Computed values

compound; symmetry; functional; average volume per atom [Å³ per atom]; measured
tetragonal ZnPt2O6 (zinc platinum oxide); P42/mnm, tetragonal; DFT (r2SCAN); 10.7; -
orthorhombic perovskite lanthanum chromium oxide; -; r²SCAN+U; 11.8; volume = 11.76 Å³/atom (293 K, diffraction)